{"formula": "MgZn2O3", "sg": "P3m1", "case": "+1.5% isotropic strain within the (10-10) plane", "xc": "DFT-PBEsol", "volume [Å3/atom]": 12.0}
{"formula": "Mn2HF", "sg": "P-4m2", "xc": "DFT-PBE", "volume [Å3/atom]": 11.2}
{"formula": "Ti2CuAl", "sg": "P4/mmm", "xc": "DFT-PBE", "DOS near EF (about ±0.2 eV) [states/eV per atom]": 1.003}
{"formula": "Li5HfNAs2", "sg": "P4/mmm", "xc": "MACE-MPA-0 (machine-learned potential)", "formation energy from the elements [eV atom⁻¹]": -0.79}
{"formula": "ScGe2SbSe5", "sg": "P3m1", "case": "uniaxial [1-100] strain of -1.5%", "xc": "GLLB-SC", "calculated band gap Eg [eV]": 0.78}
{"formula": "PtCuAl4", "sg": "P4/mmm", "xc": "PET-MAD-S 1.6 (machine-learned potential)", "bulk modulus B0 [GPa]": 121}
{"formula": "LiZnAlF6", "sg": "P312", "xc": "PW91", "Debye temperature derived from elastic moduli [K]": 503.1}
{"formula": "Y3InN4", "sg": "R-3m", "case": "at 20 GPa", "xc": "DFT-PBEsol", "volume [Å3/atom]": 12.6}
{"formula": "GeBiSbTe4", "sg": "R3m", "case": "-0.5% isotropic strain within the (0001) plane", "xc": "DFT (LDA)", "E_strain [meV atom⁻¹]": 0.377, "mean biaxial stress (tension positive) [GPa]": -0.404}
{"formula": "GeSi6C7", "sg": "R3m", "xc": "DFT-PBE", "reciprocal of the direction-averaged inverse hole effective mass [m_e]": 0.613}
{"formula": "ordered Sn0.25Ge0.75", "sg": "P-3m1", "case": "-1.6% isotropic strain within the (0001) plane", "xc": "PET-OMat-S (machine-learned potential)", "remark": "without LO-TO splitting", "highest phonon wavenumber at q = 0 (without LO–TO splitting) [cm^-1]": 263}
{"formula": "YNi2Si2", "sg": "I4/mmm", "case": "uniaxial [001] strain of +1%", "xc": "PET-OMat-S (machine-learned potential)", "E_strain [meV atom⁻¹]": 0.616, "uniaxial stress (tension positive) [GPa]": 1.352}
{"formula": "anti-CdCl2-type Cs2O", "sg": "R-3m", "case": "at 1 GPa", "xc": "PET-OMat-S (machine-learned potential)", "volume [Å3/atom]": 33.3, "measured": "Cs2O (R-3m) at ambient pressure: volume 33.10 Å³/atom (diffraction)"}
{"formula": "Pb2HfTiO6", "sg": "Pmm2", "case": "+1% biaxial strain parallel to (001), zero out-of-plane strain", "xc": "DFT-PBEsol", "E_strain [meV atom⁻¹]": 2.794, "mean biaxial stress (tension positive) [GPa]": 3.216}
{"formula": "HfCr2", "sg": "P63/mmc", "xc": "WC", "volume [Å3/atom]": 14.4}
{"formula": "PbMgS2", "sg": "R3m", "xc": "DFT-PBE", "reciprocal of the direction-averaged inverse hole effective mass [m_e]": 0.687}
{"formula": "NbWP2Cl2", "sg": "P-6m2", "xc": "PBE+D3(BJ)", "volume [Å3/atom]": 17.2}
{"formula": "PTaC2", "sg": "R3m", "xc": "PBEsol+D3(BJ)+SOC", "volume [Å3/atom]": 11.3}
{"formula": "NiSO", "sg": "R3m", "xc": "rev-vdW-DF2", "volume [Å3/atom]": 13.5}
{"formula": "WMoS3Te", "sg": "P3m1", "case": "+1.5% isotropic strain within the (0001) plane", "xc": "PBE+D3(BJ)", "volume [Å3/atom]": 19.2}
{"formula": "cubic BSb", "xc": "GLLB-SC", "calculated Eg (direct) [eV]": 2.951}
{"formula": "Nb2BAs", "sg": "P6_3/mmc", "case": "constrained to the Nb2CAs lattice", "xc": "DFT-PBEsol", "DOS near EF (about ±0.2 eV) [states/eV per atom]": 0.291}
{"formula": "HfZrO4", "sg": "P-4m2", "case": "+1.6% uniaxial strain along [110], other dimensions held", "xc": "DFT-PBEsol", "ε(0)": 87.7, "measured": "Hf0.5Zr0.5O2 (alloy): static permittivity 61 (10 nm film, 1 kHz, zero bias, oxygen-deficient (0.1 s ozone dose), mixed orthorhombic/tetragonal, small-signal capacitance)"}
{"formula": "zinc-blende InP", "case": "+1.5% strain along [110], no Poisson relaxation", "xc": "DFT-r2SCAN", "average electron effective mass [m_e]": 0.07, "measured": "unstrained InP (F-43m): electron mass 0.077 m_e (at Γ)"}
{"formula": "breithauptite (NiSb)", "sg": "P6_3/mmc", "case": "+1% isotropic strain within the (0001) plane", "xc": "DFT-PBEsol", "out-of-plane strain ε⊥ for the (0001) orientation [%]": -0.884}
{"formula": "BaAl2TiO6", "sg": "R32", "xc": "DFT-PBE", "formation energy from the elements [eV atom⁻¹]": -2.65}
{"formula": "TaTe4", "sg": "P4/mcc", "xc": "DFT-PBEsol", "volume [Å3/atom]": 28.8, "measured": "TaTe4 (P4cc): volume 28.89 Å³/atom (diffraction)"}
{"formula": "Fe3CoNi2", "sg": "Pmmm", "case": "at 7.5 GPa", "xc": "DFT-PBE", "DOS near EF (about ±0.2 eV) [states/eV per atom]": 0.885, "spin polarization ratio near the Fermi energy [%]": -45.58, "maximum local spin moment [μB]": 2.587}
{"formula": "Al4ZrC4", "sg": "P-3m1", "case": "uniaxial [1-100] strain of -1%", "xc": "DFT-PBE", "unit-cell parameter a [Å]": 3.330, "unit cell dimension c [Å]": 22.12, "calculated density [g/cm^3]": 3.840, "mean nearest-neighbour distance [Å]": 2.044, "distance from aluminum to the closest atom in its first coordination shell [Å]": 1.930, "maximum first-shell bond length around aluminum [Å]": 2.212, "measured": "unstrained Al4ZrC4 (P-3m1): a = 3.325, c = 21.972 Å (X-ray powder diffraction)"}
{"formula": "corderoite (Hg3S2Cl2)", "case": "at 2 GPa", "xc": "DFT-r2SCAN", "lowest ω_opt(Γ) (< 0 if imaginary) [cm^-1]": 30.31}
{"formula": "BaAg2ZrTe4", "sg": "Cmm2", "case": "-0.5% uniaxial strain along [010]", "xc": "AM05", "reciprocal of the direction-averaged inverse hole effective mass [m_e]": 0.564}
{"formula": "KBa4Sb3O", "sg": "I4/mcm", "case": "+2% strain along [001], no Poisson relaxation", "xc": "DFT-PBE", "calculated Eg (direct) [eV]": 1.064}